PET-MAD-S 1.6 (machine-learned potential) predicts that Li2Pb2S3 (C2/m, no. 12) has a volume of 23.3 Å³ per atom.
vdW-DF-C09 gives germanium telluride (GeTe) (P3m1, no. 156) a volume of 30.3 Å³ per atom. In experiments on GeTe (Fm-3m), the volume is 27.16 Å³/atom (diffraction).
rev-vdW-DF2 gives dilead molybdate (Pb2MoO5) (I4mm, no. 107) a volume of 18.4 Å³ per atom. In experiments on Pb2MoO5 (C2/m), the volume is 17.19 Å³/atom (293 K, diffraction).
MACE-MPA-0 (machine-learned potential) gives niobium diarsenide (NbAs2) (C2/m, no. 12) a volume of 18.1 Å³ per atom. Experiment gives it a volume of 18.01 Å³/atom (295 K, diffraction).
HSE predicts that Lu4C3 (I-43d) has a volume of 15.9 Å³ per atom.
PET-MAD-S 1.6 (machine-learned potential) predicts that potassium hexafluoroplatinate(V) (KPtF6) (R-3m, no. 166) has a volume of 14.8 Å³ per atom.
PET-OMat-S (machine-learned potential) predicts that CaAuBiSe3 (P21/m) has a volume of 26.1 Å³ per atom.
SevenNet-0 (machine-learned potential) predicts that AgAl4Ni7Ti4 (P-43m, no. 215) has a volume of 13.2 Å³ per atom.